Simulation summary

RPBE run on dysprosium copper silicide (DyCuSi) (P63/mmc, hexagonal), (10-12) face finished: adsorption energy of N by RPBE = -0.71 eV
the study of doping limits (r²SCAN+rVV10, against HSE06's band edges) run on stannite-type silver zinc tin sulfide finished: n-type doping limit below the conduction-band bottom = 0.27 eV, p-type doping limit above the valence-band top = 0.08 eV
DFT-PBEsol run on Zr6Rh7Ga16 intermetallic (Fm-3m, cubic), (100) face finished: surface energy = 1.8 J/m²
DFT-r2SCAN run on titanium aluminum carbide (Ti8AlC4) (P63/mmc, hexagonal) finished: shear modulus = 81 GPa, Young's modulus = 206 GPa
r²SCAN+rVV10 run on lithium aluminum oxide (LiAl5O8) (F-43m, cubic), (100) face (remark: may be polar) finished: surface energy = 1.7 J/m²
the study of adsorption in BEEF-vdW (on RPBE's structures) run on lithium dysprosium palladium oxide (LiDyPd6O8) (Pm-3, cubic), (100) face finished: spread of the adsorption energy of H over BEEF-vdW's ensemble = 0.18 eV, spread of the adsorption energy of S over BEEF-vdW's ensemble = 0.28 eV, spread of the adsorption energy of H less that of S over BEEF-vdW's ensemble = 0.36 eV
DFT-r2SCAN run on calcium palladium antimonide (Ca2Pd6Sb) (Fm-3m, cubic), (211) face finished: surface energy = 1.1 J/m²
DFT-r2SCAN run on Sc3Ir2Cu intermetallic (P-3m1, trigonal) (remark: 40% if the elements aren't told apart) finished: share of the equilibrium shape on its main form of face = 23 %
DFT-HSE06 run on bismuth zinc vanadium oxide (BiZn2VO6) (P-1, triclinic) finished: calculated least direct gap = 4.07 eV, calculated band gap with spin-orbit coupling = 3.98 eV [measured: band gap 2.4 eV (powder, diffuse reflectance)]
DFT-r2SCAN run on AsCdNaO4(100) (Pnma, orthorhombic), on: cation finished: adsorption energy of H2O on a metal or metalloid ion = -1.07 eV, adsorption energy of NH3 on a metal or metalloid ion = -1.23 eV, adsorption energy of H2O on a metal or metalloid ion less that of NH3 = 0.16 eV
DFT-r2SCAN run on hafnium niobium oxide (Hf15NbO32) (P1, triclinic) (remark: the magnetic order is undecided) finished: largest atomic moment = 0.45 μB, magnetisation = 0.02 T, lead of parallel spins over the best other order = 0.0 meV per magnetic atom
DFT-r2SCAN run on silver cadmium indium sulfide (AgCdInS3) (I-42d, tetragonal) finished: calculated least direct gap = 0.95 eV
DFT-HSE06 run on M'-type yttrium tantalate finished: volume = 12 Å³ per atom [measured: volume 12.25 Å³/atom (diffraction)]
r²SCAN+rVV10 run on BaCa2(CO3)2F2 (Cmcm) finished: formation energy = -2.9 eV per atom
DFT-r2SCAN run on gadolinium cobalt boride (GdCo3B2) (P6/mmm, hexagonal), (20-21) face finished: surface energy = 2.3 J/m²
DFT-r2SCAN run on zirconium cadmium nitride (Zr3CdN) (Pm-3m, cubic) finished: formation energy = -0.9 eV per atom
DFT-r2SCAN run on MnFeB (Ima2) finished: volume = 9 Å³ per atom
r²SCAN+rVV10 run on strontium phosphide (Sr3P4) (Fdd2, orthorhombic), (010) face finished: surface energy = 0.7 J/m²
DFT-r2SCAN run on copper manganese tin telluride (Cu2MnSnTe4) (I-42m, tetragonal) finished: largest atomic moment = 4.34 μB, magnetisation = 0.00 T, lead of parallel spins over the best other order = -15 meV per magnetic atom
a search for hops corrected in HSE06 (with a learned potential, which alone relaxed some or all structures) run on tetragonal copper(II) chromite (I41/amd, tetragonal) finished: migration barrier for O by vacancies in all three directions, by HSE06 = 1.52 eV
DFT-r2SCAN run on CuGePSe(11-20) (R3m, rhombohedral) finished: work function = 4.8 eV
G0W0@r²SCAN, with spin-orbit coupling where it matters, at 300 K run on scandium aluminum nitride (ScAl3N4) (Amm2, orthorhombic), start: r²SCAN, carriers: electrons finished: density-of-states mass of the electrons by G0W0 = 0.65 mₑ
DFT-r2SCAN run on barium gallium oxide (Ba3Ga2O6) (P21/c, monoclinic) finished: bulk modulus = 61 GPa
a hydrogen-like model (on r²SCAN+rVV10's band mass) run on CdSe (P3221), interstitial H (remark: a hydrogen-like estimate) finished: defect's deepest level, from the nearer band edge = 0.00 eV, defect's donor level, below the conduction-band bottom = 0.00 eV
DFT-r2SCAN run on spinel zinc gallate finished: electron mass in the lightest direction = 0.27 mₑ, electron mass in the heaviest direction = 0.27 mₑ, electrons' distance to the next band at their edge = 3.60 eV, electrons' least distance to the next band, among the states near their edge = 3.52 eV, distance from the electrons' edge to the other spin's = 0.00 eV, hole mass in the lightest direction = 2.07 mₑ
DFT-HSE06 run on tristrontium tungstate (R-3, rhombohedral) finished: calculated band gap = 4.8 eV
DFT-r2SCAN run on gold indium aluminum oxide (Au2InAlO4) (P-3m1, trigonal), (10-10) face finished: surface energy = 0.6 J/m²
DFT-r2SCAN run on gold tin phosphide (AuSn2P) (R-3m, rhombohedral), (10-17) face finished: surface energy = 0.6 J/m²
DFT-r2SCAN run on RuBe2 intermetallic (P63/mmc, hexagonal) finished: shear modulus = 137 GPa, Young's modulus = 338 GPa
DFT-r2SCAN run on Pd8Au2Al intermetallic (C2/m, monoclinic) finished: shear modulus = 44 GPa, Young's modulus = 122 GPa
the study of a defect in HSE06 (in r²SCAN's lattice) run on layered perovskite Ca3O7Ti2, Y_{Ca} finished: defect's donor level by HSE06, below the conduction-band bottom = 0.06 eV, defect's deepest level by HSE06, from the nearer band edge = 0.06 eV
DFT-r2SCAN run on Mg6Al7 intermetallic (R-3m, rhombohedral) finished: root-mean-square Fermi velocity = 9.18 10⁵ m/s, plasma frequency along a = 7.01 eV, plasma frequency along b = 7.01 eV, plasma frequency along c = 5.35 eV